* I6LiMnTi (#149): r2SCAN+U+rVV10 (remark: the magnetic order is undecided) largest local moment 4.62 μ_B, saturation magnetization 0.23 T, E(lowest non-FM order) − E(FM) 0.0 meV per magnetic atom
* AuCs6SbTe (#174): r2SCAN+rVV10 average volume per atom 50.2 Å³ per atom
* I12MnZr6 (#148): r2SCAN+U+rVV10 net magnetic moment μ 0.00 Bohr magnetons per atom
* CoSbTe (#31): r2SCAN+rVV10 net magnetic moment μ 0.00 Bohr magnetons per atom
* Li17Sr2 (#12): DFT (r2SCAN) net magnetic moment μ 0.00 Bohr magnetons per atom
* LaLiSnTe (#129): DFT-PBE net magnetic moment μ 0.00 Bohr magnetons per atom
* AgCsH2 (#227): an optimally tuned hybrid (PBE-based) tuned fraction of short-range exact exchange 29.6 %, Wannier spread Ω of the orbital used for tuning 3.33 Å²
* AgSc2S3Cl (P3m1): r2SCAN+rVV10 net magnetic moment μ 0.00 Bohr magnetons per atom
* CsPaF6 (P-31c): r2SCAN+rVV10 ΔHf -3.83 eV per atom
* BaNiSi (#129): r2SCAN+rVV10 average volume per atom 26.5 Å³ per atom
* Cs2BaI4 (Imma), no spin: DFT-PBE average volume per atom 67.2 Å³ per atom
* GdRe3W3 (#194): the learned potential PET-OMATPES, at its own relaxed structure and not DFT's MLIP-relaxed volume 17.07 Å³ per atom, formation energy ΔEf predicted by a machine-learned interatomic potential (MLIP) for its own relaxed structure 0.242 eV per atom, MLIP E_hull (MLIP-relaxed structure) 314 meV per atom
* LaMnNi2 (#225): DFT (r2SCAN) net magnetic moment μ 1.25 Bohr magnetons per atom
* cobaltous oxide (CoO) (#12): r2SCAN+U calculated band-gap energy 2.54 eV
* C5Cs3N5Rb2S5 (#8): DFT (r2SCAN) ΔHf -0.52 eV per atom
* plumbous sulfate (PbSO4) (#63): DFT-PBE average volume per atom 15.9 Å³ per atom
* In2TiV (#123): DFT (r2SCAN) K0 92 GPa
* Ca4InLaMg4 (#123): DFT-PBE calculated density 2.76 g/cm³, energy relative to the most stable decomposition products 32 meV per atom, cohesive energy per atom 2.19 eV per atom, DOS(EF) 0.81 per eV per atom
* PSScZn (#186): hybrid DFT (HSE06) calculated band-gap energy 1.32 eV
* CsCl-type RbI (Pm-3m): DFT (r2SCAN) average volume per atom 43.5 Å³ per atom [experiment: RbI (Fm-3m): volume 49.47 Å³/atom (diffraction)]
* F2HfLi4O3 (#71): DFT (r2SCAN) average volume per atom 9.2 Å³ per atom
* Heusler AlMnPd2 (#225): DFT (r2SCAN) average volume per atom 14.5 Å³ per atom
* β-KSiH3 (Pnma): DFT-PBE average volume per atom 16.6 Å³ per atom [experiment: volume 16.26 Å³/atom (diffraction)]
* Cl5Cs3Mn (#193): r2SCAN+rVV10 ΔHf -2.08 eV per atom
* potassium tetrafluoromanganate(III) (KMnF4) (#14): DFT-PBEsol calculated density 3.24 g/cm³
* Al2P3Sc (#36): r2SCANh average volume per atom 22.1 Å³ per atom
* Li3FeNbO5 (Cm): hybrid DFT (HSE06) calculated min. direct gap 2.29 eV, calculated density 4.34 g/cm³
* KBaMoF6 (Cmcm): DFT-PBE ΔHf -2.87 eV per atom
* AsAuCa (#194): DFT-PBE ΔHf -0.88 eV per atom
* tetragonal zircon bismuth vanadium tetraoxide: hybrid DFT (HSE06) calculated band-gap energy 3.75 eV
* Na3Ni2O6Sb (#70): DFT (r2SCAN) calculated min. direct gap 2.91 eV
* Sr(OH)Cl·2H2O (#8): r2SCAN+rVV10 average volume per atom 12.6 Å³ per atom